MACE-MPA-0 (machine-learned potential) run on InSb3S6 [R3m] (remark: doubtful: it includes the strain energy of another functional's geometry) finished: formation energy = -0.28 eV per atom
PET-OMat-S (machine-learned potential) run on Pb₂Ru₂Th [I4/mmm] (remark: without LO-TO splitting) finished: highest zone-center phonon = 218 cm⁻¹
PBEsol run on PbCdAs₂ [P4̄m2], at 2 gigapascals (remark: doubtful) finished: density of states within about 0.2 eV of the Fermi level = 0.129 states/eV per atom
r2SCAN run on hcp Nb [P63/mmc] finished: density of states within about 0.2 eV of the Fermi level = 1.313 states/eV per atom, mean Fermi velocity = 4.984 10⁵ m/s
PBE run on Pd₃YGe [P4mm], +1% biaxial strain parallel to (001) finished: calculated band gap = 0.00 eV
PBE0@PBE run on MgGeO2 [Cmc21], +1.5% uniaxial strain along [010] finished: calculated band gap = 3.47 eV
PBE+U run on VNiF₅ [C2/c] finished: lattice constant a = 8.649 Å, lattice constant b = 6.263 Å, lattice constant c = 7.586 Å, β of the conventional cell = 116.7 °
PET-OMAD-S (machine-learned potential) run on ordered Hf₀.₂₅Ti₀.₇₅Si [Pmc2₁] finished: energy relative to the P21/m order = 3.757 meV/atom
r2SCAN run on wurtzite CdSe [P6₃mc] finished: bulk modulus = 52 GPa; vs observed: bulk modulus = 53.2 GPa (ultrasonics)
PBE run on Na [Im3̄m] (remark: doubtful) finished: volume = 37.4 Å³ per atom; vs observed: volume = 37.71 Å³/atom (5 K, diffraction)
SevenNet-0 (machine-learned potential) run on CuInO [Cmme] (remark: without LO-TO splitting) finished: highest zone-center phonon = 662 cm⁻¹
r2SCAN run on AuCu3-type In₃Y [Pm3̄m] finished: shear modulus (Hill average) = 28.16 GPa, Young's modulus (Hill average) = 73.13 GPa, elastic constant C11 = 97.36 GPa, elastic constant C12 = 41.99 GPa, elastic constant C44 = 28.49 GPa, Poisson's ratio (Hill average) = 0.298
HSE06@PBE run on GeHf₂O₆ [C222] finished: calculated smallest direct gap = 6.122 eV
TPSS run on NaLiAl2O4 [Pc] (remark: doubtful: it includes the strain energy of another functional's geometry) finished: formation energy = -2.70 eV per atom
PBE run on RuMoN₂ [P3m1], at 10 gigapascals finished: density of states within about 0.2 eV of the Fermi level = 0.637 states/eV per atom
PET-OMAD-S (machine-learned potential) run on ordered Ga₀.₆₂₅Al₀.₃₇₅Sb₀.₃₇₅As₀.₆₂₅ [P3m1] finished: shear modulus (Hill average) = 31.28 GPa, Young's modulus (Hill average) = 79.49 GPa, elastic constant C11 = 100.4 GPa, elastic constant C12 = 40.20 GPa, elastic constant C13 = 29.04 GPa, elastic constant C33 = 123.3 GPa
r2SCAN run on Sn₂SbCl [P6̄m2] finished: shear modulus (Hill average) = 12.69 GPa, Young's modulus (Hill average) = 34.23 GPa, elastic constant C11 = 54.75 GPa, elastic constant C12 = 27.53 GPa, elastic constant C13 = 31.18 GPa, elastic constant C33 = 50.17 GPa
PBEsol run on CuPt-type In₀.₅Ga₀.₅P, at 3 gigapascals finished: lowest optical phonon at the zone centre (negative if imaginary) = 57.62 cm⁻¹
GW (G₀W₀@PBE) run on ZnMg₂O₃ [P3̄m1] finished: calculated smallest direct gap = 4.788 eV
PBEsol run on TaEr [P6̄m2] finished: density of states within about 0.2 eV of the Fermi level = 3.577 states/eV per atom, mean Fermi velocity = 1.089 10⁵ m/s, spin polarisation near the Fermi level = -68.04 %, largest spin moment on one atom = 2.499 μB
SevenNet-0 (machine-learned potential) run on Y₂C₃ [I4̄3d], +2.25% biaxial strain parallel to (001) finished: energy relative to the unstrained cell = 9.837 meV/atom, mean in-plane stress, positive in tension = 4.859 GPa
HSE06@PBE run on Ca₃NCl₃ [Pm3̄m], at 2 gigapascals finished: calculated band gap = 2.72 eV
PBEsol run on ordered Hf₀.₂₅Zr₀.₇₅O₂ [Pmm2], +4.5% [100]/[010] shear strain finished: electron effective mass = 0.77 electron masses
GFN1-xTB (tight binding) run on ordered In₀.₅Ga₀.₅P₀.₅As₀.₅ [R3m], +1% biaxial strain in (0001), no Poisson relaxation finished: lowest optical phonon at the zone centre (negative if imaginary) = 37.98 cm⁻¹
PBEsol run on IrLaSi₃ [I4mm], -2.25% biaxial strain in (110), no Poisson relaxation finished: calculated band gap = 0.00 eV; vs observed: unstrained IrLaSi3 (I4mm): band gap = 0 eV (a metal, no gap)
SCAN run on AlAgSSe [Cc], +1.5% biaxial strain parallel to (010) finished: calculated smallest direct gap = 1.847 eV
PET-OMAD-S (machine-learned potential) run on Sn₃Au [Fm3̄m] finished: elastic constant C11 = 55.71 GPa, elastic constant C12 = 70.19 GPa, elastic constant C44 = -6.07 GPa
PET-OMat-S (machine-learned potential) run on FeCoNi2 [Pmm2] (remark: without LO-TO splitting) finished: highest zone-center phonon = 277 cm⁻¹
PBEsol run on α-Zr [P63/mmc], +3% biaxial strain in the (10-10) plane (remark: doubtful) finished: mean Fermi velocity = 2.917 10⁵ m/s, energy relative to the unstrained cell = 19.49 meV/atom
PBE run on AlGaInAs₃ [P3m1] finished: volume = 25.7 Å³ per atom
MACE-MPA-0 (machine-learned potential) run on Ag2InGaO4 [C2/m] finished: lowest optical phonon at the zone centre (negative if imaginary) = 69.47 cm⁻¹
PBEsol run on ordered Sn₀.₅Ge₀.₅ [Imm2], uniaxially strained by +2% along [010] finished: volume = 28.8 Å³ per atom